Heusler Co2FeIn (Fm-3m): theory against experiment

Volume: calculated: r2SCAN 13.11 Å³/atom; revTPSS 12.8 Å³/atom; revPBE 13.59 Å³/atom; r2SCAN+rVV10 12.96 Å³/atom; PBEsol 12.73 Å³/atom; LDA 12.29 Å³/atom; SevenNet-0 (machine-learned potential) 13.28 Å³/atom; PBE 13.34 Å³/atom; MACE-MPA-0 (machine-learned potential) 13.36 Å³/atom; BEEF-vdW 13.51 Å³/atom; PET-OMat-S (machine-learned potential) 13.32 Å³/atom; SevenNet-l3i5 (machine-learned potential) 13.37 Å³/atom; CHGNet 0.3.0 (machine-learned potential) 13.37 Å³/atom; HSE06 14.23 Å³/atom | lab: 11.67 Å³/atom (diffraction)
Lattice constant a: calculated: r2SCAN 5.942 Å; PBEsol 5.89 Å; PBE 5.975 Å | lab: 5.716 Å (diffraction)